compound & space group & case & method & remark & result & measured \\
\hline
Al3Ga3Sb2As4 & No. 156 & - & optB88-vdW & doubtful: it includes the strain energy of another functional's geometry & formation energy -0.3 eV per atom & - \\
Mg2Zn2SiGeS8 & No. 12 & Sb_Ge, substituted fraction x = 1/4 & DFT (r2SCAN) & doubtful: the moment doesn't fit the electron count, so bands are partly filled on this k-mesh & net spin moment of the cell 0.750 μB; largest spin moment on one atom 0.102 μB & - \\
marcasite-type ruthenium diantimonide & No. 58 & - & LAK & doubtful: it includes the strain energy of another functional's geometry & formation energy -0.2 eV per atom & formation enthalpy = -50.4 kJ/mol, or -0.174 eV per atom (give or take 0.016, by direct synthesis calorimetry) \\
zinc-blende cadmium sulfide & No. 216 & (110) facet, 10.5 Å thick & HSE06@PBE & - & ionization potential 6.6 eV & CdS (phase not stated): ionisation energy = 6.7 eV (single crystal, (110) face, 1x1 surface) \\
Li2HOI & No. 62 & - & SevenNet-l3i5 (machine-learned potential) & - & formation energy -1.5 eV per atom & - \\
Ga2AlAs3 & No. 156 & (11-20) facet, 10.2 Å thick & hybrid DFT (HSE06) & - & electron affinity 4.1 eV & - \\
K4ZnPAs & R3m & - & DFT (PBEsol) & - & mean electron effective mass 0.25 electron masses & - \\
Al4TeSeS2 & P3m1 & Cl substituting for S (site 1 of 2), 1 in 8 & PBE+D4 & doubtful: it includes the strain energy of another functional's geometry & substitution energy 0.9 eV & - \\
HgZn3S4 & No. 115 & Cu_Hg, (001) biaxial strain ε∥ = +1.2% (ordered-cell indexing), 1 of 4 sublattice sites & PET-OMat-S (machine-learned potential) & - & substitution energy -0.1 eV & - \\
FeSi-type ZrSb & - & (001) facet, 11.2 Å thick & PET-MAD-S 1.6 (machine-learned potential) & - & surface energy 1.1 J/m² & - \\
rock-salt TiN & Fm-3m & (001) surface, 6.4 Å film & PW91 & doubtful: it includes the strain energy of another functional's geometry & surface energy 1.2 J/m² & - \\
Janus SnSSe & No. 156 & free-standing 2D crystal, 5 layers thick & rev-vdW-DF2 & doubtful & ionization potential 6.6 eV & - \\
Sn2SiGe3 & No. 8 & (010) facet, H-terminated 8.5 Å slab & hybrid DFT (HSE06) & - & calculated smallest direct gap 1.916 eV & - \\
MgAg2 & No. 63 & (001) facet, 4.8 Å thick & DFT (PBEsol) & - & mean distance to the nearest neighbour 2.816 Å; distance between the film's outermost nuclei 2.663 Å; shortest distance between two atoms 2.798 Å & - \\
Ni4GeSi3 & No. 6 & neutral Si_Ge, 32-atom simulation cell, with respect to the elemental phases & DFT (PBE) & - & formation energy -0.4 eV & - \\
CrB4 & Immm & (110) surface, 7.2 Å film & r2SCAN+rVV10 & doubtful & surface energy 2.8 J/m² & - \\
La4CrWO12 & No. 38 & - & DFT (r2SCAN) & doubtful: it includes the strain energy of another functional's geometry & energy of mixing from La2CrO6 and La2WO6 in the I-42m structure 6.494 meV/atom & - \\
Ni3Sn3Bi & No. 8 & - & DFT (r2SCAN) & - & density of states within about 0.4 eV of the Fermi level 0.430 states/eV per atom & - \\
RuNiAl4 & No. 166 & (11-20) facet, 8.1 Å thick & DFT (LDA) & doubtful: it includes the strain energy of another functional's geometry & surface energy 1.6 J/m² & - \\
vacancy-ordered double perovskite cesium hexachloroplumbate(IV) & - & - & DFT (PBE) & - & formation energy -1.4 eV per atom & - \\
Ti2CoNi3Si6 & No. 38 & neutral Ni_Si (next to 2 Co, 2 Ni, 4 Si and 2 Ti), 24-atom host supercell & DFT (LDA) & - & density of states within about 0.4 eV of the Fermi level 0.485 states/eV per atom & - \\
Al & - & (10-10) film, about 7 Å thick, with Ru for the outermost Al & DFT (PBE) & - & spin polarisation near the Fermi level -19.71 %; largest spin moment on one atom 0.342 μB & - \\
tungsten disulfide (WS2) & - & free-standing 2D crystal & hybrid DFT (HSE06) & - & ionization potential 6.1 eV & - \\
corundum-type indium oxide & No. 167 & (0001) facet, 9.7 Å thick & hybrid DFT (HSE06) & - & calculated band gap 2.8 eV & bulk In2O3 (corundum type, R-3c): band gap = 3.0 eV (approximate) \\